Computed values

Q: What does r²SCAN give for CaF2-type NiSi2 (P = 5 GPa)?
A: The volume per atom is 12.6 Å^3/atom.
Measurements on NiSi2 (Fm-3m) at ambient pressure find a volume of 13.17 Å³/atom (diffraction).

Task: estimate the r²SCAN result for fcc Zr.
Answer: volume per atom 23.3 Å^3/atom
In experiments on Zr (Im-3m), the volume is 23.72 Å³/atom (diffraction).